Calculated properties

* NiC2N2S2 (space group C2/m), Ga substituting for Ni, 1 in 4: HISS (remark: doubtful) calculated max. energy gap near EF 1.607 eV; vs observed: undoped NiC2N2S2 (C2/m): band gap = 2.5 eV (powder, diffuse reflectance)
* rhombohedral InGaZnO4 (IGZO) (space group R3m): HSE06 calculated max. energy gap near EF 2.969 eV, calculated HOMO-LUMO energy gap ΔEHL 2.969 eV; vs observed: InGaZnO4 (R-3m): band gap = 3.27 eV (powder, optical gap)
* InClBr2 (space group C2): HSE06+D3(BJ) calculated max. energy gap near EF 3.872 eV, calculated HOMO-LUMO energy gap ΔEHL 3.872 eV
* orthorhombic Fr4AuBr3 (space group Cmmm), Cu_Au, 1/4 substitution: RS-DDH calculated max. energy gap near EF 3.985 eV, calculated HOMO-LUMO energy gap ΔEHL 3.985 eV
* monoclinic KAuCl4 (potassium tetrachloroaurate) (space group P2_1/c): MS0 calculated max. energy gap near EF 2.630 eV, calculated HOMO-LUMO energy gap ΔEHL 2.032 eV
* tetragonal Cs2Rb2OBr2 (space group I4/mmm), v_Br^×, 35-site supercell: GGA-PBEsol calculated max. energy gap near EF 0.474 eV, calculated HOMO-LUMO energy gap ΔEHL 0.000 eV
* cubic Ra2Si (space group Fm-3m), Ge_Si, 1/8 substitution: HSE12 calculated max. energy gap near EF 0.312 eV, calculated HOMO-LUMO energy gap ΔEHL 0.312 eV
* orthorhombic CdZn4O5 (space group Imm2): evGW0@r²SCAN calculated max. energy gap near EF 1.692 eV, calculated HOMO-LUMO energy gap ΔEHL 1.692 eV
* wurtzite-derived Zn2PN3, Ni_P, 12.5% Ni-doped: DD-PBE0 calculated max. energy gap near EF 2.078 eV, calculated HOMO-LUMO energy gap ΔEHL 1.536 eV, total spin magnetic moment of the cell 1 μ_B, maximum local spin moment 0.703 μ_B; vs observed: Zn2PN3 (Cmc21): optical gap = 3.7 eV (at an unstated temperature, by diffuse reflectance spectroscopy, on a powder)
* orthorhombic Ge3Si2 (space group Imm2): rev-vdW-DF2 calculated max. energy gap near EF 0.345 eV, calculated HOMO-LUMO energy gap ΔEHL 0.345 eV; vs observed: Si0.4Ge0.6 (alloy, amorphous): optical gap = 1.41 eV (film, hydrogenated alloy)
* AgAlSSe (space group I212121), Hg substituting for Al, 1 in 8: HSE06 calculated max. energy gap near EF 1.926 eV, calculated HOMO-LUMO energy gap ΔEHL 0.000 eV, total spin magnetic moment of the cell 1 μ_B, maximum local spin moment 0.143 μ_B
* Li8PtO6 (space group R-3), N substituting for O, 4.17% N: GGA-PBEsol (remark: doubtful: the cell isn't fully relaxed) calculated max. energy gap near EF 1.383 eV, calculated HOMO-LUMO energy gap ΔEHL 0.268 eV